DFT results

## intermetallic FePd3 in Pmmn, #59, ↑↑↓↓ spin order
DFT (LDA) results
net spin moment: 0.0 μB/atom
experiment: FePd3 (Pm-3m): saturation moment per atom 1.1 μB (magnetic induction)

## intermetallic Fe2Pt in Fd-3m, #227, ferromagnetic alignment
DFT (LDA) results
net spin moment: 1.5 μB/atom

## intermetallic Rh2Al3 in P-3m1, #164
AM05 results
density of electronic states g(E) within roughly 0.2 eV on either side of the Fermi level: 0.577 states/eV per atom

## intermetallic UAgGa in P63/mmc, #194
SCAN+rVV10 results
calculated band-gap energy: 0.0 eV

## L12 InNi3, spin polarization neglected
DFT (r2SCAN) results
calculated band-gap energy: 0.0 eV
experiment: InNi3 (P63/mmc): band gap 0 eV (a metal, no gap)

## indium aluminum gallium selenide In2AlGaSe6 in R3m, #160, +0.75% uniaxial deformation along [11-20]
PET-MAD-S 1.6+D3(BJ) (machine-learned potential) results
volume per atom: 25 A^3/atom

## AlAs4Ga6N3 in Imm2, #44, [010], [001] shear strain component = +2.25%
MACE-MPA-0 (machine-learned potential) results
total energy per atom referenced to zero strain: 1.143 meV atom⁻¹
shear stress: 0.908 GPa

## C3H5N3O8 in Cmc21, #36
HSE06+D3(BJ) results
remark: doubtful
hole effective mass (harmonic mean over directions): 4.602 mₑ

## Br4I2NbTl2 in I4/mmm, #139
PET-OMat-S (machine-learned potential) results
lowest zone-center optical phonon frequency (negative if imaginary): -36.38 cm-1

## Cu3Ag3In2 in R-3m
DFT (r2SCAN) results
volume per atom: 16 A^3/atom

## Cd5Hg6Se4Te8Zn in Fmm2, #42
DFT (PBEsol) results
volume per atom: 32 A^3/atom

## magnesium tin cadmium telluride MgSn2CdTe4 in P2/m, #10
DFT (PBEsol) results
volume per atom: 29 A^3/atom